Simulation summary

In experiments on Bi2Se3 (R-3m), the Young's modulus is 58.6 GPa (film, polycrystalline, (00l)-textured, nanoindentation) and the density is 7500 kg/m³. In experiments on Bi2Se3 (rhombohedral tetradymite, R-3m), the bulk modulus is 53 GPa (300 K, high-pressure powder XRD). r2SCAN+rVV10 gives bismuth selenide (Bi<sub>2</sub>Se<sub>3</sub>) (P-3m1, no. 164) a shear modulus of 16.2 GPa, a Young's modulus of 41.8 GPa, a Poisson ratio of 0.29, a density of 7.36 g/cm³, a hydrostatic bulk modulus of 30.9 GPa and a universal anisotropy index of 1.2.

DFT-r2SCAN predicts that intermetallic Mg<sub>2</sub>RhAu<sub>3</sub> (Pm, no. 6) has a shear modulus of 31.7 GPa, a Young's modulus of 87.5 GPa, a Poisson ratio of 0.38, a density of 12.3 g/cm³, a hydrostatic bulk modulus of 121 GPa and a universal anisotropy index of 0.57.

DFT-r2SCAN predicts that Mn7AuN2 (P4/mmm) has a shear modulus of 92.9 GPa, a Young's modulus of 228 GPa, a Poisson ratio of 0.23, a density of 7.93 g/cm³, a hydrostatic bulk modulus of 138 GPa and a universal anisotropy index of 0.04.

DFT-r2SCAN predicts that intermetallic Y<sub>3</sub>MgAl<sub>2</sub> (P-3m1, no. 164) has a shear modulus of 38.4 GPa, a Young's modulus of 94.8 GPa, a Poisson ratio of 0.23, a density of 3.90 g/cm³, a hydrostatic bulk modulus of 59.4 GPa and a universal anisotropy index of 2.6.

DFT-r2SCAN gives RbO<sub>2</sub>H<sub>2</sub>F (P-42<sub>1</sub>m, no. 113) a shear modulus of 9.1 GPa, a Young's modulus of 24.3 GPa, a Poisson ratio of 0.33, a density of 2.91 g/cm³, a hydrostatic bulk modulus of 23.9 GPa and a universal anisotropy index of 0.38.

DFT-r2SCAN predicts that La2Ir3AuGa4 (P-4m2) has a shear modulus of 22.8 GPa, a Young's modulus of 64.8 GPa, a Poisson ratio of 0.42, a density of 11.5 g/cm³, a hydrostatic bulk modulus of 131 GPa and a universal anisotropy index of 2.1.

DFT-r2SCAN predicts that strontium calcium oxide (SrCaO<sub>2</sub>) (R-3m, no. 166) has a shear modulus of 67.7 GPa, a Young's modulus of 167 GPa, a Poisson ratio of 0.23, a density of 4.30 g/cm³, a hydrostatic bulk modulus of 104 GPa and a universal anisotropy index of 0.02.

In experiments on Se (amorphous), the Young's modulus is 10 GPa and the Poisson's ratio is 0.315 (ultrasonic sound velocity). In experiments on Se (gray, P3121), the shear modulus is 6.46 GPa. In experiments on Se (phase not stated), the density is 4.79 g/cm³ (at STP) and the bulk modulus is 9.1 GPa (measurement temperature between 1 and 300 K). r2SCAN+rVV10 predicts that Se (P3221) has a shear modulus of 8.6 GPa, a Young's modulus of 22.1 GPa, a Poisson ratio of 0.28, a density of 4.64 g/cm³, a hydrostatic bulk modulus of 14.5 GPa and a universal anisotropy index of 4.2.

r2SCAN+rVV10 gives La<sub>4</sub>IrSe<sub>2</sub>S (P2/m, no. 10) a shear modulus of 33.9 GPa, a Young's modulus of 87.9 GPa, a Poisson ratio of 0.29, a density of 7.08 g/cm³, a hydrostatic bulk modulus of 70.2 GPa and a universal anisotropy index of 0.67.

DFT-r2SCAN predicts that intermetallic Zr<sub>3</sub>Co<sub>2</sub>Zn (P4/mmm, no. 123) has a shear modulus of 60.6 GPa, a Young's modulus of 157 GPa, a Poisson ratio of 0.29, a density of 7.37 g/cm³, a hydrostatic bulk modulus of 126 GPa and a universal anisotropy index of 0.09.

DFT-r2SCAN predicts that intermetallic Hf<sub>3</sub>Co<sub>2</sub>Ga<sub>4</sub> (P-6, no. 174) has a shear modulus of 77.2 GPa, a Young's modulus of 198 GPa, a Poisson ratio of 0.28, a density of 11 g/cm³, a hydrostatic bulk modulus of 149 GPa and a universal anisotropy index of 0.67.

r2SCAN+rVV10 predicts that C<sub>5</sub>H<sub>6</sub>Br<sub>2</sub>N<sub>2</sub> (Cmce, no. 64) has a shear modulus of 4.7 GPa, a Young's modulus of 12.7 GPa, a Poisson ratio of 0.36, a density of 2.26 g/cm³, a hydrostatic bulk modulus of 13.3 GPa and a universal anisotropy index of 17.

DFT-r2SCAN predicts that SmCu2Ge2 (I4/mmm) has a shear modulus of 62.1 GPa, a Young's modulus of 157 GPa, a Poisson ratio of 0.26, a density of 8.22 g/cm³, a hydrostatic bulk modulus of 110 GPa and a universal anisotropy index of 0.11.

r2SCAN+rVV10 predicts that C16H14O10 (P-1) has a shear modulus of 8.1 GPa, a Young's modulus of 21.4 GPa, a Poisson ratio of 0.33, a density of 1.72 g/cm³, a hydrostatic bulk modulus of 16.0 GPa and a universal anisotropy index of 11.

DFT-r2SCAN predicts that YPd<sub>2</sub>GeSi (I4mm, no. 107) has a shear modulus of 50.2 GPa, a Young's modulus of 134 GPa, a Poisson ratio of 0.33, a density of 7.62 g/cm³, a hydrostatic bulk modulus of 131 GPa and a universal anisotropy index of 0.31.

r2SCAN+rVV10 predicts that RhSbS<sub>4</sub> (C2/m, no. 12) has a shear modulus of 29.5 GPa, a Young's modulus of 72.3 GPa, a Poisson ratio of 0.23, a density of 4.70 g/cm³, a hydrostatic bulk modulus of 30.6 GPa and a universal anisotropy index of 5.9.

DFT-r2SCAN gives potassium lithium chromium oxide (KLiCrO<sub>4</sub>) (Pna2<sub>1</sub>, no. 33) a shear modulus of 16.8 GPa, a Young's modulus of 42.5 GPa, a Poisson ratio of 0.27, a density of 2.60 g/cm³, a hydrostatic bulk modulus of 30.8 GPa and a universal anisotropy index of 0.18.

In experiments on TaC (Fm-3m), the shear modulus is 216 GPa (room-temperature experiment of Brown et al. 1966), the Young's modulus is 560 GPa, the Poisson's ratio is 0.25, the density is 14.5 g/cm³ (NaCl type, X-ray density) and the bulk modulus is 283 GPa (rock salt, single crystal, from measured single-crystal elastic constants). DFT-r2SCAN predicts that rock-salt TaC has a shear modulus of 232 GPa, a Young's modulus of 567 GPa, a Poisson ratio of 0.22, a density of 14.4 g/cm³, a hydrostatic bulk modulus of 341 GPa and a universal anisotropy index of 0.28.

r2SCAN+rVV10 predicts that barium mercury selenide (BaHgSe<sub>2</sub>) (Pmc2<sub>1</sub>, no. 26) has a shear modulus of 17.3 GPa, a Young's modulus of 44.8 GPa, a Poisson ratio of 0.30, a density of 6.64 g/cm³, a hydrostatic bulk modulus of 37.1 GPa and a universal anisotropy index of 0.24.

DFT-r2SCAN gives Sr<sub>2</sub>Pt<sub>4</sub>Si<sub>2</sub>As (I-4m2, no. 119) a shear modulus of 43.4 GPa, a Young's modulus of 116 GPa, a Poisson ratio of 0.33, a density of 10.1 g/cm³, a hydrostatic bulk modulus of 113 GPa and a universal anisotropy index of 0.63.

DFT-r2SCAN predicts that intermetallic NiBi (Cmcm, no. 63) has a shear modulus of 31.5 GPa, a Young's modulus of 85.3 GPa, a Poisson ratio of 0.35, a density of 11.9 g/cm³, a hydrostatic bulk modulus of 96.8 GPa and a universal anisotropy index of 0.68.

In experiments on Rb2TeCl6 (Fm-3m), the density is 3.146 g/cm³. r2SCAN+rVV10 predicts that vacancy-ordered double perovskite Rb<sub>2</sub>TeCl<sub>6</sub> has a shear modulus of 9.5 GPa, a Young's modulus of 24.2 GPa, a Poisson ratio of 0.27, a density of 3.25 g/cm³, a hydrostatic bulk modulus of 17.9 GPa and a universal anisotropy index of 0.32.

r2SCAN+rVV10 predicts that palladium bismuth antimonide (Pd<sub>4</sub>BiSb<sub>12</sub>) (Im-3, no. 204) has a shear modulus of 27.4 GPa, a Young's modulus of 74.1 GPa, a Poisson ratio of 0.35, a density of 8.13 g/cm³, a hydrostatic bulk modulus of 83.1 GPa and a universal anisotropy index of 0.47.

r2SCAN+U gives Y2MnF8 (C2/m) a shear modulus of 44.2 GPa, a Young's modulus of 114 GPa, a Poisson ratio of 0.29, a density of 4.92 g/cm³, a hydrostatic bulk modulus of 74.1 GPa and a universal anisotropy index of 2.3.